Calculated properties

formula  space group  case  method  volume [Å3/atom]  experiment
LiMgZn3Al  R3m  -  HSE06  16.7  -
Ca2Pd2Ru2SiGe3  C2  -  PET-OMat-S (machine-learned potential)  18.3  -
In4S2Te3Se  P1  -  r2SCAN  32.9  -
V2Co3  I4/mmm  under 8 GPa  r2SCAN+rVV10  11.0  -
Sn5Ge4Si  Imm2  -  SG4  27.9  -
Ba2SeTe  P4/mmm  -  PET-MAD-S 1.6 (machine-learned potential)  40.1  -
YFe2Al2C  P4/mmm  -  MS-PBEl  13.7  -
CsAlF4  P4/mmm  -  PET-MAD-S 1.6 (machine-learned potential)  15.0  CsAlF4 (P-62m): volume 16.12 Å³/atom (diffraction)
PdNi2Cd3  P4/mmm  -  r2SCAN+rVV10  15.2  -
Nb3In  Pm-3n  -  optB88-vdW  18.9  volume 18.64 Å³/atom (diffraction)
Mg4Zn2S4TeSe  Cm  -  LDA  23.2  -
Rb5TlC2O6F2  Pm  -  HISS+SOC  19.0  -